Calculated properties

When Te (Pm-3m) (at 4 GPa) is calculated with DFT-PBEsol, the mean atomic volume is 29 Å³ per atom. When Te (P3121) at ambient pressure is measured, the volume is 34.00 Å³/atom (diffraction).
We ran GFN1-xTB (tight binding) on SiSn (P-6m2) and found that its mean atomic volume is 27 Å³ per atom.
When PdNi (P-6m2, #187) (+1.5% biaxial strain parallel to (10-10)) is calculated with DFT-PBEsol, the mean atomic volume is 13 Å³ per atom.
We ran SevenNet-0 (machine-learned potential) on nitratine (NaNO3) (R-3c) and found that its mean atomic volume is 13 Å³ per atom. As measured, it has a volume of 12.48 Å³/atom (293 K, diffraction).
When lithium niobate (C2/m, #12) (-1.5% biaxial strain parallel to (010)) is calculated with DFT-PBE, the mean atomic volume is 12 Å³ per atom. Experiment gives unstrained LiNbO3 (R3c) a volume of 10.62 Å³/atom (293 K, diffraction).
When ZrSi6C5Ge2 (R3m, #160) is calculated with DFT-PBEsol, the mean atomic volume is 14 Å³ per atom.
When KYZr2O6 (P4/mmm, #123) is calculated with DFT-r2SCAN, the mean atomic volume is 14 Å³ per atom.
We ran DFT-r2SCAN on PbTiO3 (Amm2) and found that its mean atomic volume is 13 Å³ per atom. Experimentally, PbTiO3 (P4mm) has a volume of 12.63 Å³/atom (diffraction).
When hexagonal-diamond germanium (-0.8% biaxial strain parallel to (10-10)) is calculated with MACE-MPA-0+D3(BJ) (machine-learned potential), the mean atomic volume is 23 Å³ per atom. In the lab, unstrained Ge (Fd-3m) shows a volume of 22.64 Å³/atom (298 K, diffraction).
When In3GaPSb3 (Pmm2, #25) (+2.25% biaxial strain parallel to (001)) is calculated with DFT-PBEsol, the mean atomic volume is 31 Å³ per atom.
We ran DFT (LDA) on zinc-blende BP (F-43m) (+1.2% biaxial strain in the (110) plane) and found that its mean atomic volume is 12 Å³ per atom. Experimentally, unstrained BP (F-43m) has a volume of 11.68 Å³/atom (diffraction).
We ran DFT-r2SCAN on Au3CuSn4 (P2/m, #10) (under uniaxial strain of +1.5% in the [001] direction) and found that its mean atomic volume is 22 Å³ per atom.
When AlBAs2 (I2_12_12_1, #24) (under uniaxial strain of -1% in the [001] direction) is calculated with MACE-MPA-0 (machine-learned potential), the mean atomic volume is 18 Å³ per atom.
We ran r²SCAN+rVV10 on ordered WSe0.5Te1.5 (P3m1, #156) and found that its mean atomic volume is 24 Å³ per atom.
When Ni2AlSb (P4mm, #99) is calculated with MACE-MPA-0 (machine-learned potential), the mean atomic volume is 15 Å³ per atom.
We ran DFT (LDA) on HfZrSn2S8 (P3m1, #156) and found that its mean atomic volume is 21 Å³ per atom.
We ran MACE-MPA-0 (machine-learned potential) on MgSn2O5 (Cmcm, #63) (under 5 GPa pressure) and found that its mean atomic volume is 13 Å³ per atom.
When Hf3NbO8 (Cmmm, #65) is calculated with MACE-MPA-0 (machine-learned potential), the mean atomic volume is 11 Å³ per atom.
When YAl2Ge2 (P-3m1, #164) is calculated with LAK, the mean atomic volume is 21 Å³ per atom. Experimentally, it has a volume of 20.52 Å³/atom (diffraction).
We ran DFT-r2SCAN on PtNi4Cu5 (P4/mmm, #123) and found that its mean atomic volume is 11 Å³ per atom.
When GeWO5 (I4mm, #107) (under 6 GPa pressure) is calculated with PET-MAD-S 1.6 (machine-learned potential), the mean atomic volume is 15 Å³ per atom.
We ran SevenNet-0 (machine-learned potential) on GeZn4O5 (R3m, #160) and found that its mean atomic volume is 13 Å³ per atom.
When rock-salt gadolinium bismuthide (+0.8% biaxial strain parallel to (111)) is calculated with PET-OMat-S (machine-learned potential), the mean atomic volume is 33 Å³ per atom.
We ran DFT-PBE on ordered Sn0.5Si0.5O2 (Cmmm, #65) (+0.8% biaxial strain parallel to (100)) and found that its mean atomic volume is 10 Å³ per atom.